DFT results

rock-salt ZrN (space group Fm-3m), (110) surface, 4.8 Å film by PBE -> electronic density of states near the Fermi level (within about 0.2 eV) 0.593 states/eV per atom
PbZnO2 (space group P4/nmm, no. 129), neutral lead antisite on the zinc site (Pb_{Zn}), 32-atom supercell, referenced to the pure elements by vdW-DF-cx (remark: doubtful: it includes the strain energy of another functional's geometry) -> formation energy 1.7 eV
YNbO4 (space group P21) by PBE -> average electron effective mass 1.50 mₑ
spinel ZnGa2O4, neutral zinc vacancy (V_{Zn}), 28-atom host supercell by WC -> computed widest DOS gap near the Fermi level E_F 2.014 eV, computed ε(lowest unoccupied) − ε(highest occupied) 0.000 eV
K2NaAlAs2 (010) (space group Ibam, no. 72), 22.7 Å thin film by PBE -> EA 1.2 eV
Zr4CN (space group Cmmm, no. 65), neutral nitrogen antisite on the carbon site (N_{C}), 24-atom supercell, referenced to the pure elements by PBEsol -> formation energy -2.3 eV
CuPt-ordered Ga2PAs, neutral gallium antisite on the arsenic site (Ga_{As}), 28-atom host supercell by AM05 (remark: doubtful) -> computed widest DOS gap near the Fermi level E_F 0.406 eV [experiment: undoped Ga2PAs (alloy, F-43m): band gap 2.0 eV (300 K)]
Ge3Si (11-20) (space group R3m, no. 160), H-terminated 9.8 Å slab by r2SCAN -> EA 3.3 eV
InBP2 (space group R3m, no. 160) by MACE-MPA-0 (machine-learned potential) -> average volume per atom 18 Å^3/atom
InGaN2 (100) (space group Pmn2_1, no. 31), 6.8 Å thin film by HSE06@PBE -> computed band gap 1.8 eV [experiment: In0.5Ga0.5N (alloy, wurtzite, P63mc): band gap 1.75 eV (film, 295 K, optical absorption)]
Be4CuZn (space group F-43m), neutral Cu-on-Zn antisite, 48-atom cell by PBE (remark: doubtful) -> electronic density of states near the Fermi level (within about 0.4 eV) 0.151 states/eV per atom
Li6CoCl8 (space group I4/mmm) by HSE06 -> maximum spin magnetic moment on a single atom 2.652 μB
InSbTe3 (space group C2/m, no. 12), sheet, 2L by r²SCAN+D3(BJ) -> work function φ 5.0 eV
MgCdZn2O4 (space group P1) by PBEsol -> length of lattice vector a 3.303 Å, cell length b 5.737 Å, c 5.753 Å, density 5.356 g/cm3, ⟨d_NN⟩ 1.995 Å, average distance d_avg from Cd to the 4 nearest atoms 2.174 Å
TiGa3O6 (space group R3, no. 146) by PBEsol -> maximum spin magnetic moment on a single atom 0.757 μB
EuS (001) (space group Fm-3m, no. 225), 5.7 Å thin film by PBEsol -> work function φ 2.4 eV [experiment: EuS (cubic, Fm-3m): work function 3.3 eV]
Cs2FI (space group P4/mbm) by vdW-DF-C09 -> formation energy from the elements -2.4 eV/atom
In3Al2GaSe6 (space group Cm, no. 8) by PBE+D3(BJ) (remark: doubtful) -> average electron effective mass 0.26 mₑ
ZrOS (space group P213), N substituting for O, 1 in 8 by LDA (remark: doubtful) -> total spin moment per cell 0.402 μB, maximum spin magnetic moment on a single atom 0.051 μB
CuAl2-type CrSb2 (space group I4/mcm), (101) surface, 8.6 Å film by CHGNet 0.3.0 (machine-learned potential) -> surface energy 0.2 J m-2
Co (space group Fm-3m), Ag substituting for Co, 1 in 27 by r2SCAN -> electronic density of states near the Fermi level (within about 0.4 eV) 0.730 states/eV per atom, DOS spin polarization near E_F -65.04 %, total spin moment per cell 48.36 μB, maximum spin magnetic moment on a single atom 1.981 μB
MnP-type NiSi (space group Pnma), (001) surface, 13.8 Å film by PBE -> electronic density of states near the Fermi level (within about 0.2 eV) 0.405 states/eV per atom
MgZn2S3 (space group P3m1, no. 156), neutral magnesium vacancy (V_{Mg}), 24-atom host supercell by PBE0 (remark: doubtful: the moment doesn't fit the electron count, so bands are partly filled on this k-mesh) -> computed widest DOS gap near the Fermi level E_F 2.885 eV, computed ε(lowest unoccupied) − ε(highest occupied) 0.000 eV, total spin moment per cell 1 μB, maximum spin magnetic moment on a single atom 0.258 μB
SnPt2Se6 (space group P-3m1, no. 164) by optB88-vdW -> electronic density of states near the Fermi level (within about 0.4 eV) 0.150 states/eV per atom